{"formula": "La2InGa11", "sg": "Cm", "xc": "revPBE", "remark": "doubtful: it includes the strain energy of another functional's geometry", "formation enthalpy [eV per atom]": -0.33}
{"formula": "W2Mo2SSe7", "sg": "P3m1", "xc": "PBE+D3(BJ)", "calculated largest energy gap near the Fermi level [eV]": 0.556, "calculated occupied-unoccupied gap [eV]": 0.556}
{"formula": "Cs5AgSe3", "sg": "P31m", "case": "neutral cesium vacancy (V_Cs) (3-fold site), periodic cell with 27 atoms", "xc": "DFT-PBE", "mean outward relaxation of the nearest neighbours around the defect [Å]": 0.303, "displacement d_max of the most displaced host atom [Å]": 0.323}
{"formula": "ordered InSe0.5S0.5", "sg": "Cm", "case": "two-dimensional crystal, 1L nanosheet", "xc": "DFT (LDA)", "remark": "doubtful", "ionization potential (IP) [eV]": 6.35}
{"formula": "ordered InAs0.5Sb0.5", "sg": "P3m1", "case": "(11-20) surface, d_slab = 8.9 Å", "xc": "SCAN", "calculated direct gap Eg,dir [eV]": 1.144, "experiment": "InAs0.5Sb0.5 (alloy, zinc blende, F-43m): band gap 0.11 eV (film, 5 K, magneto-infrared transmission)"}
{"formula": "YTaO4", "sg": "P21", "case": "(100) surface, 10.2 Å film", "xc": "HSE06@PBE", "calculated direct gap Eg,dir [eV]": 4.854, "experiment": "bulk YTaO4 (C2/c): band gap 5.0 eV (transmittance)"}
{"formula": "ordered Na0.5Li0.5NbO3", "sg": "R3", "case": "lead atom occupying a lithium lattice site (Pb_Li), 1 out of 4", "xc": "DFT-PBE", "unit-cell parameter a [Å]": 5.533, "c lattice constant [Å]": 13.94, "mean dopant-site bond length (CN = 6) [Å]": 2.571, "change in cell volume per atom [%]": 4.362}
{"formula": "Cs2PtBr6", "case": "(110) film, about 8 Å thick (on the ordered crystal's own axes)", "xc": "HSE06@PBE", "calculated VBM–CBM gap [eV]": 2.75}
{"formula": "Sb2Te3", "sg": "Pnma", "case": "two-dimensional crystal, 2 layers thick", "xc": "PBE0@PBE", "electron affinity χ [eV]": 3.65}
{"formula": "HfBiZn", "sg": "P4/mmm", "case": "(110) surface, d_slab = 4.6 Å", "xc": "DFT-PBE", "remark": "doubtful: the cells may differ in a second way, such as a distortion that only some of them made, so their differences needn't come from the stated change", "electronic DOS in a window of about ±0.2 eV centered on the Fermi energy [states/eV per atom]": 0.369}
{"formula": "MgPbO2", "sg": "P4mm", "case": "sheet, 1 layer", "xc": "PBE+D3(BJ)", "remark": "doubtful", "electron affinity χ [eV]": 1.73}
{"formula": "ordered Mg0.25Zn0.75O", "sg": "P3m1", "case": "neutral oxygen vacancy (V_O) (site 3 of 4), periodic cell with 32 atoms", "xc": "PBE+D3(BJ)", "calculated largest energy gap near the Fermi level [eV]": 1.030, "calculated occupied-unoccupied gap [eV]": 1.030, "experiment": "Mg0.25Zn0.75O (alloy, P63mc): band gap 3.83 eV (film, optical absorption)"}
{"formula": "Y6Tl2SiC", "sg": "Fm-3m", "xc": "vdW-DF-cx", "calculated VBM–CBM gap [eV]": 0.00}
{"formula": "LuS", "sg": "P63/mmc", "xc": "DFT-r2SCAN", "total density of states (TDOS) at EF [states/eV per atom]": 0.588, "mean Fermi velocity ⟨vF⟩ [10⁵ m/s]": 4.661}
{"formula": "B20 CoSi", "sg": "P213", "case": "(001) surface, 6.6 Å film", "xc": "PW91", "E_vac − EF [eV]": 4.59, "experiment": "CoSi (P213): work function 4.87 eV (polycrystal)"}
{"formula": "Fe2CoPd", "sg": "Pmma", "xc": "DFT-PBEsol", "ρ [g/cm³]": 9.486, "mean nearest-neighbor separation [Å]": 2.434, "unit-cell parameter a [Å]": 5.622, "lattice parameter b [Å]": 2.742, "c lattice constant [Å]": 12.58, "average distance between Pd and its 12 nearest neighbours [Å]": 2.673}
{"formula": "ordered Sn0.25Ge0.5Si0.25O2", "sg": "P2", "case": "neutral silicon on the germanium site (Si_Ge) (site 1 of 2), 24-atom host supercell, chemical potentials taken from the elemental phases", "xc": "revTPSS", "remark": "doubtful: it includes the strain energy of another functional's geometry", "E_form [eV]": -2.82}
{"formula": "In2AlGaP4", "sg": "Cm", "case": "(010) surface, 8.1 Å film", "xc": "DFT-r2SCAN", "ionization potential (IP) [eV]": 5.65}
{"formula": "zincblende Si0.5Ge0.5", "case": "(110) surface, H-terminated 7.8 Å slab", "xc": "DFT-PBE", "electron affinity χ [eV]": 3.33}
{"formula": "delafossite AgInO2", "sg": "R-3m", "case": "(11-20) surface, d_slab = 9.9 Å", "xc": "LAK", "ionization potential (IP) [eV]": 5.27}
{"formula": "L12 TiZn3", "case": "(111) surface, d_slab = 4.5 Å", "xc": "revPBE", "calculated VBM–CBM gap [eV]": 0.00}
{"formula": "ordered Cd0.5Hg0.5S", "sg": "Pmn21", "case": "(100) surface, d_slab = 6.3 Å", "xc": "DFT-r2SCAN", "calculated VBM–CBM gap [eV]": 1.99}
{"formula": "BaCO3", "sg": "Pnma", "case": "(001) surface, d_slab = 17.8 Å", "xc": "DFT (LDA)", "mean nearest-neighbor separation [Å]": 1.559, "film thickness (nucleus to nucleus) [Å]": 16.03, "closest atom–atom distance [Å]": 1.273}
{"formula": "ordered Sc0.6Al0.2In0.2N", "sg": "Imm2", "xc": "DFT (LDA)", "remark": "doubtful: it includes the strain energy of another functional's geometry", "formation enthalpy [eV per atom]": -1.68}
{"formula": "Mg2CdPr", "sg": "Fm-3m", "xc": "DFT-PBE", "electronic DOS in a window of about ±0.4 eV centered on the Fermi energy [states/eV per atom]": 1.731, "near-EF spin polarization [%]": 76.81, "Hill shear modulus [GPa]": 17.85, "aggregate Young's modulus Y (VRH) [GPa]": 46.06, "single-crystal elastic constant C11 [GPa]": 54.11, "single-crystal elastic constant C12 [GPa]": 27.83}
{"formula": "ordered W0.5Mo0.5O3", "sg": "Pm", "case": "two-dimensional crystal, 2 layers thick", "xc": "HSE06@PBE", "calculated VBM–CBM gap [eV]": 2.33}
{"formula": "NiSi2P3", "sg": "Imm2", "case": "(010) surface, d_slab = 11.1 Å", "xc": "PET-OMat-S (machine-learned potential)", "specific surface energy [J/m2]": 0.79}
{"formula": "ordered Hf0.25Zr0.25Ti0.5O2", "sg": "P2", "case": "neutral hafnium on the titanium site (Hf_Ti) (site 1 of 2), 36-atom host supercell, chemical potentials taken from the elemental phases", "xc": "DFT-r2SCAN", "remark": "doubtful: it includes the strain energy of another functional's geometry", "E_form [eV]": -1.40}
{"formula": "Li2TiWO6", "sg": "R3", "case": "neutral lithium on the titanium site (Li_Ti), 40-atom host supercell, chemical potentials taken from the elemental phases", "xc": "DFT-PBEsol", "remark": "doubtful: it includes the strain energy of another functional's geometry", "E_form [eV]": 10.06}
{"formula": "PtS2", "sg": "P-3m1", "case": "two-dimensional crystal, 3 layers thick", "xc": "PBE+D3(BJ)", "cleavage energy [J/m2]": 0.62}
{"formula": "ZrNi4Zn", "sg": "F-43m", "xc": "DFT (LDA)", "electronic DOS in a window of about ±0.4 eV centered on the Fermi energy [states/eV per atom]": 0.679}
{"formula": "FeSe", "case": "sheet", "xc": "DFT-PBEsol", "remark": "doubtful", "E_vac − EF [eV]": 4.42}